DFT results

When Cs2PdCl6 (I4/mmm) is calculated with r²SCAN+rVV10, the volume is 28.1 Å^3/atom. We ran r²SCAN+rVV10 on Ca2CrN3 (P-1) and found that its Brillouin figure (n⁷p²/ρv)_max is 2227 10⁻⁹ m² s/kg, its dn_avg/dP is 8.12 10⁻³ per GPa, its maximum stress-optic coefficient is 30.79 per TPa and its highest AO figure of merit for longitudinal acoustic waves is 19.02 10⁻¹⁵ s³/kg. We ran r2SCAN on Ce2ON2 (P-3m1) and found that its theoretical E_g is 1.17 eV. When ZnGa2GeO6 (R3) is calculated with r2SCAN, the CBM effective mass is 0.26 m_e. When YSbF6 (Pm) is calculated with r²SCAN, of the electrons alone, at long wavelengths, the real part of the refractive index is 1.705 and the n_max − n_min is 0.054. We ran Boltzmann equation in PET-MAD, on a structure that the potential relaxed and DFT didn't on SrBrCl (Pnma) (temperature: 300) and found that its MLIP-BTE ⟨κ_lat⟩ at 300 K is 1.06 W/(m·K), its κ_ph at 300 K along the most thermally conductive direction, from the BTE using a machine learning potential (MLP) is 1.12 W/(m·K), its min. principal κ_L (300 K, BTE, MLIP) is 0.97 W/(m·K), its anisotropy factor κ_lat(max)/κ_lat(min) at T = 300 K from the BTE with MLIP force constants is 1.15, its MLIP-BTE average κ_lat at 300 K with no isotope scattering is 1.07 W/(m·K) and its average fractional linewidth Γ/ω at T = 300 K from the phonon BTE with an ML potential is 3.7 %. When NaCu4S4 (P-3m1) is calculated with r²SCAN+rVV10, the mass density is 4.54 g/cm3, the energy relative to competing phases is 7 meV per atom, the atomisation energy per atom is 3.81 eV/atom and the total density of states (TDOS) at E_F is 0.24 per eV per atom. When TlAcF6 (R-3) (temperature: 300) is calculated with PET-OMat, anharmonic (SCPH) (on a structure that the potential relaxed and DFT didn't), the minimum static SCPH frequency in the supercell at 300 K with a machine-learning interatomic potential is -13 cm^-1, the lowest static phonon frequency among unit-cell-doubling modes at 300 K from SCPH using a machine-learning interatomic potential is 26 cm^-1, the static frequency of the lowest Γ-point optical phonon, if polar, at 300 K from SCPH with a machine-learned potential is 65 cm^-1 and the anharmonicity measure σ^A at 300 K (SCPH, MLIP) is 0.35. When YMgS2 (R-3m) is calculated with r²SCAN+rVV10, the lowest plasma energy ħω_p over all polarisations is 2.92 eV, the flat-surface solar absorptance is 57 %, the plasmonic FOM (−Re ε/Im ε) at 633 nm is 0.00 and the spectral reflectance at 633 nm is 28 %. When Pd2As (P-62m) is calculated with r2SCAN, the volume is 15.6 Å^3/atom. Measurements on Pd2As (Cmc21) find a volume of 14.98 Å³/atom (diffraction). When BiXeI3 (R3m) is calculated with r²SCAN+rVV10, the total magnetic moment per atom is 0.00 μ_B/atom. When RbInClF3 (Cmcm) is calculated with HSE06, the theoretical direct gap E_g^dir is 5.33 eV. When GeIr2Se2S (P21) is calculated with r²SCAN+rVV10, from the elastic constants, the longitudinal elastic wave velocity of the polycrystalline aggregate is 5.49 km s⁻¹, the transverse elastic wave velocity v_t of the polycrystalline material is 3.20 km s⁻¹ and the elastic Debye temperature is 408 K. When TbHg3 (P63/mmc) is calculated with r2SCAN, the volume is 23.4 Å^3/atom. We ran r2SCAN on SrHg2 (P6/mmm) and found that its mass density is 9.45 g/cm3, its energy relative to competing phases is -55 meV per atom, its atomisation energy per atom is 1.47 eV/atom and its total density of states (TDOS) at E_F is 0.54 per eV per atom. We ran r²SCAN+rVV10 on InI (Cmcm) and found that its electron effective mass for density of states calculations is 0.43 m_e, its electron effective mass in the lightest direction is 0.16 m_e, its largest principal value of the conduction-band effective mass tensor is 0.55 m_e, its vertical energy gap from the conduction band edge to the next band up is 1.03 eV, its valence-band DOS effective mass is 0.49 m_e and its m_h* along the lightest direction is 0.12 m_e.